CTi6Zn2 (P-62m, No. 189)
functional: HSE06
theoretical E_g: 0.0 eV

Al6O12W (R-3, No. 148)
functional: HISS
theoretical E_g: 5.6 eV

Ga3InN4 (Pmm2, No. 25)
functional: HSE06
theoretical E_g: 2.1 eV
measured: In0.25Ga0.75N (alloy, wurtzite, P63mc): band gap = 2.71 eV (film, spectroscopic ellipsometry)

InLu7O12 (Pm, No. 6), at the lattice parameters of Sc7InO12
functional: r²SCAN0
theoretical E_g: 5.6 eV

BaSb2Te4 (R-3m, No. 166)
functional: DD-RSH-CAM
theoretical E_g: 0.7 eV

CdHg2STe2 (P3m1, No. 156), at the lattice parameters of MgHg2STe2
functional: r²SCAN0
theoretical E_g: 1.0 eV

AgB2CuS4 (I-4, No. 82), +2.4% equibiaxial strain in (100)
functional: HSE06
theoretical E_g: 3.0 eV

BCZr2 (Amm2, No. 38)
functional: HSE06
theoretical E_g: 0.0 eV

Sc2InAlN4 (P2/m)
functional: HSE06
theoretical E_g: 2.6 eV

BiIn4Sb3 (I4mm, No. 107), under an applied pressure of 0.5 GPa
functional: r²SCAN-L
theoretical E_g: 0.0 eV

AgAlZr (P-6m2, No. 187), [0001] axis strained uniaxially by -1.5%
functional: LAK
theoretical E_g: 0.0 eV

PtSi3Sr (I4mm, No. 107), under an applied pressure of 5 GPa
functional: HSE06
theoretical E_g: 0.0 eV